ordered Cs$_2$Hf$_{0.5}$Ti$_{0.5}$Cl$_6$ in R$\bar{3}$m was studied in PBE (remark: doubtful: it includes the strain energy of another functional's geometry), where its formation enthalpy equals -1.98 eV per atom.
Within PBE, WS$_3$ in P6/mmm (pressure: 3 GPa) is found to have a density of states N(E) averaged over approximately E$_F$ ± 0.4 eV of 0.540 states/eV per atom.
In the lab, HfO2 (monoclinic, P21/c) shows a smallest direct gap of 5.61 eV (powder, 300 K, diffuse reflectance). rutile HfO2 in P42/mnm was studied in WC, where its calculated lowest direct band-gap energy E$_{dir}$ equals 3.941 eV.
Fe$_5$Co$_3$PtNi in Amm2 (-1% (001) biaxial strain) was studied in PET-OMat-S (machine-learned potential), where its V/N equals 11.8 Å³/atom.
Within HSE06@PBE, SnSi2C3 in Cm (+1.5% biaxial strain in the (001) plane) is found to have a calculated band gap E$_g$ of 1.86 eV.
BaPbHf$_2$O$_6$ in P4/mmm (-3% (001) biaxial strain) was studied in MACE-MPA-0 (machine-learned potential), where its wavenumber of the lowest-lying optical phonon at the Brillouin zone centre (negative if imaginary) equals -70.55 cm⁻¹.
As measured, SiC (4H, P63mc) at ambient pressure has a band gap of 3.28 eV (300 K). 4H-SiC in P63mc (at 6 GPa) was studied in GW (G0W0@PBE), where its calculated band gap E$_g$ equals 3.09 eV.
A freestanding sheet of PbSe was studied in rVV10, where its hole eff. mass (directional harmonic avg.) equals 0.134 m₀.
LiDy$_4$FeCd$_2$ in R$\bar{3}$m was studied in PBEsol, where its V/N equals 23.5 Å³/atom.
Within PBEsol, YSc$_2$InN$_4$ in Pmmm is found to have a conduction-band effective mass of 0.27 m₀.
Within PBEsol, Ni$_3$Sn$_2$Bi$_2$ in C2/m is found to have a shortest Sn nearest-neighbour distance of 2.631 Å and a maximum distance from Sn to its first-shell neighbors of 2.788 Å.
Within vdW-DF-cx, CsGeClI2 in Pmm2 is found to have a hole eff. mass (directional harmonic avg.) of 0.099 m₀.